When cubic perovskite lanthanum aluminium oxide (uniaxial [110] strain of +2%) is calculated with PBE (remark: without LO-TO splitting), the top zone-centre optical mode is 656 cm-1.
When 4H-germanium (P6₃/mmc) (biaxially strained by -1.5% in the (10-10) plane) is calculated with Tersoff (force field) (remark: without LO-TO splitting), the top zone-centre optical mode is 343 cm-1. When unstrained Ge (diamond, Fd-3m) is measured, the highest zone-centre phonon is 300.7 cm⁻¹ (single crystal, 298 K, Raman scattering).
When a freestanding sheet of hafnium silicon telluride is calculated with PBEsol (remark: without LO-TO splitting), the top zone-centre optical mode is 319 cm-1.
We ran LDA on diamond cubic elemental tin (remark: without LO-TO splitting) and found that its top zone-centre optical mode is 187 cm-1. Experimentally, Sn (alpha (diamond cubic), Fd-3m) has a highest zone-centre phonon of 196.7 cm⁻¹ (film, 300 K, Raman mapping).
When HfZr₂NbSi₄ (Pmmm) is calculated with PET-MAD-S 1.6 (machine-learned potential) (remark: without LO-TO splitting), the top zone-centre optical mode is 346 cm-1.
When SnPtS₄ (P2/m) (under 2 GPa) is calculated with PET-OMat-S+D3(BJ) (machine-learned potential) (remark: without LO-TO splitting), the top zone-centre optical mode is 343 cm-1.
When a sheet of H2ZnO2 is calculated with r2SCAN (remark: without LO-TO splitting), the top zone-centre optical mode is 3867 cm-1.
We ran MACE-MPA-0 (machine-learned potential) on Au₂MnSnS₄ (I-42m) (remark: without LO-TO splitting) and found that its top zone-centre optical mode is 267 cm-1.